Relaxed structures from a DFT study of Ta on Ge's site in Ge (Fd-3m)

They can include metastable forms and reference structures, such as a clean host or a free molecule. Learned potentials proposed many of the starting structures, and made any amorphous part.

A periodic cell (Ge53Ta, charge -1, atomic moments summing to 1.3 μB), relaxed in DD-RSH-CAM with forces of up to 0.11 eV/Å left:
54
Lattice="8.5147 -8.5147 0 8.5147 0 8.5147 0 -8.5147 8.5147" pbc="T T T"
Ge 4.987 -3.525 2.099
Ge 7.789 -6.317 2.171
Ge 2.188 -0.725 2.176
Ge 9.255 -10.631 3.568
Ge 6.4 -7.769 3.564
Ge 3.572 -4.938 3.553
Ge 7.826 -9.2 4.96
Ge 4.979 -6.376 4.967
Ge 10.666 -6.362 4.961
Ge 2.135 -3.536 4.973
Ge 7.846 -3.51 4.966
Ge 4.999 -0.665 4.967
Ge 9.265 -13.458 6.393
Ge 6.408 -10.617 6.389
Ge 12.085 -10.615 6.378
Ge 3.572 -7.76 6.389
Ge 9.246 -7.781 6.391
Ge 6.412 -4.942 6.377
Ge 7.829 -12.043 7.792
Ge 4.983 -9.196 7.793
Ge 10.666 -9.202 7.801
Ge 2.159 -6.358 7.788
Ge 7.826 -6.36 7.801
Ge 13.505 -6.365 7.793
Ge 4.992 -3.52 7.785
Ge 10.663 -3.521 7.795
Ge 7.827 -0.687 7.779
Ge 6.404 -13.456 9.224
Ge 12.094 -13.447 9.181
Ge 3.569 -10.62 9.228
Ge 9.245 -10.625 9.23
Ge 14.921 -10.621 9.182
Ge 6.402 -7.78 9.23
Ge 12.09 -7.782 9.231
Ge 9.246 -4.937 9.232
Ta 9.244 -16.299 9.291
Ge 10.677 -12.048 10.628
Ge 7.827 -9.2 10.642
Ge 13.522 -9.204 10.628
Ge 4.976 -6.352 10.627
Ge 10.665 -6.363 10.641
Ge 7.821 -3.508 10.629
Ge 12.094 -16.3 12.077
Ge 14.927 -13.459 12.055
Ge 9.244 -13.447 12.077
Ge 6.401 -10.623 12.067
Ge 12.087 -10.612 12.055
Ge 9.245 -7.78 12.076
Ge 13.505 -12.038 13.467
Ge 10.673 -9.201 13.483
Ge 7.823 -6.356 13.486
Ge 14.921 -16.309 14.905
Ge 12.084 -13.457 14.902
Ge 9.236 -10.62 14.904
